DFT results

DFT-r2SCAN run on orthorhombic Ra5Ga6O14 (110) surface (space group #36) finished: E_surf = 0.69 J m-2
DFT-PBEsol run on hexagonal Ta2GaN (space group #194) finished: G = 115 GPa, elastic modulus = 297 GPa
r2SCAN+rVV10 run on trigonal Te (space group P3121) finished: mean atomic volume = 34.2 Å3/atom; vs measured: volume = 33.99 Å³/atom (diffraction)
BEEF-vdW, on RPBE's structures run on monoclinic LiTi4N5 (101) surface (space group #12) finished: O adsorption energy (BEEF-vdW) = -0.31 eV
r2SCAN+rVV10 run on tetragonal Ga2SiS (101) surface (space group #122) finished: E_surf = 0.95 J m-2
r2SCAN, against HSE06's band edges run on triclinic CaNbO4 (space group #2), Hf dopant on a Nb site finished: acceptor ionization energy ΔEA from the valence band edge = 1.72 eV, depth of the deepest CTL from the closest band edge = 1.72 eV
r2SCAN+rVV10 run on cubic Rb2Se finished: ρ_calc = 3.27 g/cc, E_coh = 2.72 eV atom⁻¹; vs measured: density = 3.22 g/cm³, cohesive energy = 2.78 eV per atom (heats of formation)
DFT-r2SCAN run on orthorhombic NdCoSi2 (001) surface (space group #63), NSP calculation finished: work function φ = 3.90 eV
DFT-r2SCAN run on rhombohedral Tl4Bi (space group #166) finished: mean atomic volume = 30.7 Å3/atom
DFT-r2SCAN run on tetragonal Be2PbSiP4 (space group #82) finished: electronic contribution to the dielectric constant from r2SCAN = 11.48
RPBE run on NbIr (space group P4/mmm), (101) surface finished: E_ads(C) from RPBE = 1.71 eV
DFT-r2SCAN run on orthorhombic TaMn2B4 (space group #71) finished: bulk elastic modulus = 262 GPa
r2SCAN+rVV10 run on RbVO3 (space group Pbcm) finished: ρ_calc = 3.68 g/cc, ΔE vs. competing phases = -20 meV/atom, E_coh = 5.44 eV atom⁻¹
RPBE run on orthorhombic UIrSi (101) surface (space group #62) finished: E_ads(H) from RPBE = -0.37 eV, ΔE_ads(CO) at the RPBE level = -1.351 eV, RPBE adsorption energy of H relative to that of CO = 0.98 eV
DFT-HSE06 run on cubic Ni16Ti7GeO32 (space group #215) finished: enthalpy of formation = -2.16 eV atom⁻¹
the study of a defect in HSE06 (with r2SCAN's lattice and size correction) run on orthorhombic Bi2O2S (space group #58), Ge dopant on a Bi site finished: HSE06 donor charge transition level below the conduction band minimum = 0.23 eV, HSE06 defect acceptor level above the VBM = 1.42 eV, deepest defect energy level above the VBM or below the CBM, whichever is closer (DFT-HSE06) = 0.53 eV